First-principles data

Au3TaS2Te2 in Cmm2, -2.4% biaxial strain in the (010) plane | GGA-PBE | effective mass of electrons 0.24 m₀
α-Ga2O3 in R-3c | DFT-LDA | effective mass of electrons 0.24 m₀ [observed: Ga2O3 (alpha (corundum, rhombohedral), R-3c): electron mass = 0.316 m_e (film, along c, infrared ellipsometry)]
defect chalcopyrite CdIn2Se4 in I-4 | GGA-PBEsol | effective mass of electrons 0.10 m₀ [observed: CdIn2Se4 (phase not stated): electron mass = 0.15 m_e (approximate, thermoelectric power)]
GeO6Si2 in C222, (100) plane strained biaxially by +3.6%, remaining dimensions unchanged | GGA-PBEsol | effective mass of electrons 0.52 m₀